DFT results

compound; symmetry; system; method; remark; result; measured
TaWN2; P3m1; +2% uniaxial strain along [0001], other dimensions held; r²SCAN; -; calculated band gap 0.0 eV; -
zinc-blende boron phosphide; F-43m; +2.4% (001) biaxial strain; PW91; -; volume 12 Å³ per atom; unstrained BP (F-43m): volume = 11.68 Å³/atom (diffraction)
VMoGeSi3; Amm2; -; WC; -; density of states within about 0.2 eV of the Fermi level 0.363 states/eV per atom; -
ordered Sn0.25Si0.75O2; C2/m; -; PBE; -; mean electron effective mass 0.35 electron masses; -
RbAu3Se2; P-3m1; +3.6% (0001) biaxial strain; PBEsol; -; calculated band gap 1.5 eV; -
La2ScAlO6; P4/mmm; -; PBE; without LO-TO splitting; highest zone-center phonon frequency 721 cm⁻¹; -
AlB3N3P; Pmm2; at 3 GPa; r²SCAN; -; calculated smallest direct gap 1.599 eV; -
hexagonal palladium silicide; -; -; PBEsol; -; density of states within about 0.2 eV of the Fermi level 0.205 states/eV per atom; -